## CdHg3Se2Te2 (R3m), neutral vacancy on the Cd sublattice, 32-site supercell, all Δμ = 0 relative to the elemental phases
MS-PBEl results
remark: doubtful: it includes the strain energy of another functional's geometry
energy of formation: 2.25 eV

## tantalum aluminum carbide (Ta2AlC) (Cmcm)
r2SCAN+D3(BJ)-ATM+SOC results
computed bandgap: 0.00 eV
experiment: Ta2AlC (211 MAX phase, P63/mmc): band gap = 0 eV (a metal, no gap)

## Mg2Zn3SSe4 (Cm), (010) facet, 8.1 Å thick film
HSEsol results
computed bandgap: 3.28 eV

## A15 V3Al
DFT-r2SCAN results
unit-cell parameter a: 4.786 Å
crystal density: 5.447 g/cm³
average nearest-neighbour interatomic distance: 2.464 Å
average distance d_avg from Al to the 12 nearest atoms: 2.676 Å
experiment: a = 4.83 Å (X-ray powder diffraction)

## iridium aluminum silicide (IrAl6Si2) (P-62m), (10-10) facet, 17.3 Å thick film
r2SCAN+SOC results
γ_surf: 0.84 J m-2

## YB2C2 (P4/mbm), neutral vacancy on the B sublattice, 40-site supercell, all Δμ = 0 relative to the elemental phases
DFT-PBEsol results
energy of formation: 3.07 eV

## Ni-In compound Ni2In3 (P-3m1), Ti-for-In substitution (11-fold site), 1/18 substitution
DFT-r2SCAN results
DOS near EF (about ±0.4 eV): 0.361 states/eV per atom

## nickel gallium oxide (NiGaO3), (001)-oriented slab, ~9 Å slab cut parallel to the {0001} planes of the hexagonal parent structure
SCAN+rVV10 results
electron affinity: 5.46 eV

## Ta-Nb-Ir compound TaNb3Ir8 (P1)
DFT-PBEsol results
DOS near EF (about ±0.4 eV): 0.704 states/eV per atom
mixing energy relative to TaIr2 and NbIr2 in the C2/m structure: 0.227 meV/atom

## Zn2InAl3O8 (R-3m), neutral O vacancy (next to 3 Al and 1 Zn), 28-atom cell, from the pure elements
MACE-MPA-0 (machine-learned potential) results
energy of formation: 6.23 eV

## Cr4AgZnTe2Se6 (R3m)
PET-OMat-S (machine-learned potential) results
B0: 62 GPa

## Mg-Y-Sc-Zn compound MgYSc2Zn4 (R-3m)
SG4 results
DOS near EF (about ±0.2 eV): 0.698 states/eV per atom